First-principles data

DFT (r2SCAN) predicts that monoclinic ordered In$_{0.75}$Al$_{0.25}$As$_{0.25}$Sb$_{0.75}$ (Pm) (remark: doubtful: the gap is so narrow that the bands may be crossed or inverted) has a calculated E$_{g}$^dir of 0.053 eV.
hybrid DFT (HSE06) predicts that tetragonal ordered InP$_{0.8}$Sb$_{0.2}$ (I$\bar{4}$m2) (-3% (001) biaxial strain, out-of-plane dimension fixed) has a calculated E$_{g}$^dir of 0.971 eV.
HSE06+D3(BJ) predicts that trigonal silicon phosphide (P$\bar{3}$m1) ((0001) plane strained biaxially by +1%) has a calculated E$_{g}$^dir of 2.504 eV. When unstrained SiP (Cmc21) is measured, the band gap is 1.71 eV.
DFT (r2SCAN) gives rhombohedral rubidium dichloroiodide (R$\bar{3}$m) a calculated E$_{g}$^dir of 2.694 eV.
revM11 gives cubic LiTaPtZn intermetallic (F$\bar{4}$3m) a calculated E$_{g}$^dir of 6.126 eV.
PBE0 gives trigonal magnesium antimonide (+1% uniaxial strain parallel to [0001]) a calculated E$_{g}$^dir of 2.376 eV.
r²SCANh gives BeHgZn3S3Te2 (Cm) a calculated E$_{g}$^dir of 1.617 eV.
HISS predicts that tetragonal PbGeO$_{4}$ (P$\bar{4}$2$_{1}$m) (in the SnGeO$_{4}$ lattice) has a calculated E$_{g}$^dir of 3.559 eV.